Calculated properties

In the lab, CoF2 (rutile, P42/mnm) shows an ordered moment of 2.57 μB (powder, for Co, neutron diffraction). Within DFT-LDA, CoF2 [Pa-3] (spins tetrahedral) is found to have a density of states N(E) averaged over approximately EF ± 0.4 eV of 1.313 states/eV per atom, a maximum atom-resolved spin moment of 2.452 Bohr magnetons and an energy relative to the state initialized with parallel spins of 45.50 meV per Co atom. Within LDA+U, YCuF₆ [R3̄m, no. 166] is found to have a maximum atom-resolved spin moment of 1.144 Bohr magnetons.